DFT results

r²SCAN+D3(BJ) run on GeSSe [P3m1], sheet, 2 layers finished: E_vac − E_CBM = 5.91 eV
DFT (PBEsol) run on bcc elemental iron [#229] finished: atomic volume = 10.8 Å3/atom [expt.: volume = 11.64 Å³/atom (10 K, diffraction)]
DFT (PBEsol) run on zinc-blende ZnS [#216] finished: cell length a = 5.351 Å, volumetric mass density = 4.224 g/cc, mean NN distance = 2.317 Å, shortest interatomic distance = 2.317 Å [expt.: a = 5.4 Å (sphalerite), density = 4.09 g/cm³ (α, cubic, 293 K)]
PET-OMat-S (machine-learned potential) run on Hg3Zr [#221], copper at the zirconium position (CuZr), 1 in every 8 substituted finished: substitutional energy = 1.43 eV
PBE+D3(BJ) run on ZrHf2Se6 [#162], freestanding sheet, 3-layer slab finished: calculated min. direct gap = 1.117 eV
MS2 run on NbTaO5 [#26], neutral tantalum monovacancy (VTa), 28-atom supercell finished: net spin magnetisation per cell = 5 Bohr magnetons, maximum local spin moment = 1.259 Bohr magnetons
DFT (PBEsol) run on AlB2-type niobium diboride [#191], at a (0001) biaxial strain of +1.2% finished: density of states within about 0.4 eV of the Fermi energy = 0.330 states/eV per atom
DFT (r2SCAN) run on CaSnPb2 [P4/mmm] finished: density of states within about 0.4 eV of the Fermi energy = 0.415 states/eV per atom
DFT (PBE) run on Al2Ga3P5 [#160], (11-20) surface, 3.9 Å slab finished: mean NN distance = 2.304 Å, separation of the film's two opposite outermost atomic planes = 2.342 Å, shortest interatomic distance = 2.302 Å
DFT (r2SCAN) run on HfTa2ZrNbC5 [Imm2] (remark: doubtful: it includes the strain energy of another functional's geometry) finished: formation energy from the elements = -0.89 eV/atom
DFT (PBEsol) run on titania (TiO2) [#62], (010) surface, 7.5 Å slab finished: calculated electronic band gap = 3.33 eV [expt.: bulk TiO2 (phase not stated): band gap = 3.0 eV (bulk)]
DFT (PBEsol) run on rhombohedral lanthanum oxide fluoride [#166], (0001) surface, 13.4 Å slab finished: E_vac − E_CBM = 1.62 eV
DFT-LDA run on Mg2Ba [#194], (10-10) surface, 5.6 Å slab (remark: doubtful) finished: density of states within about 0.2 eV of the Fermi energy = 1.088 states/eV per atom
DFT (PBE) run on Cd6Te5Se [#157] finished: electron effective mass m* = 0.05 m_e
PET-OMat-S (machine-learned potential) run on face-centered cubic cadmium metal, (111) surface, 17.7 Å slab finished: surface energy σ = 0.32 J/m2 [expt.: Cd (phase not stated): mean surface energy = 0.67 J/m² (573 K)]
DFT (PBEsol) run on WGeSi [#107] finished: atomic volume = 14.2 Å3/atom
DFT (PBE) run on karrooite (magnesium dititanate), (010) surface, 9.8 Å slab finished: mean NN distance = 1.869 Å, separation of the film's two opposite outermost atomic planes = 9.020 Å, shortest interatomic distance = 1.707 Å
DFT (PBE) run on Ga2PAs [P3m1], (11-20) surface, 3.9 Å film finished: E_vac − E_CBM = 3.75 eV
DFT (PBE) run on TiSi2, (001) film, about 9 Å thick, with Ta for the outermost Ti finished: density of states within about 0.2 eV of the Fermi energy = 0.705 states/eV per atom
DFT (PBE) run on Al2YLaO6 [#155], neutral lanthanum monovacancy (VLa), 40-site supercell, all Δμ = 0 relative to the elemental phases finished: formation energy = 12.39 eV
MACE-MPA-0 (machine-learned potential) run on YSc3AlN5 [R3m], O substituting for N (site 1 of 5), 1 in 15 finished: substitutional energy = -3.49 eV
WC run on Zn4SeS3 [#215] (remark: doubtful: it includes the strain energy of another functional's geometry) finished: formation energy from the elements = -0.77 eV/atom
DFT (PBE) run on AlGa2As2Sb [#156], (11-20) surface, 8.3 Å slab finished: mean NN distance = 2.510 Å, separation of the film's two opposite outermost atomic planes = 7.271 Å, shortest interatomic distance = 2.469 Å
DFT (PBE) run on c-elemental silicon, neutral silicon self-interstitial (Si_i), 32-site supercell, all Δμ = 0 relative to the elemental phases finished: formation energy = 3.74 eV
PBEsol+D3 run on Be4TeSe3 [#215] (remark: doubtful: it includes the strain energy of another functional's geometry) finished: mixing enthalpy with respect to F-43m BeTe and F-43m BeSe = 24.93 meV atom⁻¹
PET-OMat-S (machine-learned potential) run on Ni4Co [#12] finished: formation energy from the elements = 0.00 eV/atom
RPBE+D3 run on indium monoiodide (InI), film, in (001) orientation,, ≈12 Å thick, In → K substitution at the outermost In sites finished: E_vac − E_CBM = 1.91 eV
DFT (PBEsol) run on corundum-type In2O3 [R-3c], (0001) surface, 9.8 Å film finished: ionization energy = 6.46 eV [expt.: In2O3 (Ia-3): ionisation energy = 8.15 eV]
DFT (PBE) run on B2PN [P-4m2] finished: mixing enthalpy with respect to F-43m BN and F-43m BP = 528.3 meV atom⁻¹
HSE06@PBE run on GaSe [P-6m2], sheet, 1 layer finished: calculated electronic band gap = 2.86 eV [expt.: GaSe (two tetralayers, P-6m2): band gap = 3.0 eV (few layers, film, 2 layers, 77 K, STS)]
DFT (PBE) run on CrCuAsBr [#160], (11-20) surface, 7.4 Å slab finished: maximum local spin moment = 3.031 Bohr magnetons
DFT (PBEsol) run on Al3ZnC3 [#160], (11-20) surface, 5.1 Å slab finished: E_vac − E_F = 4.24 eV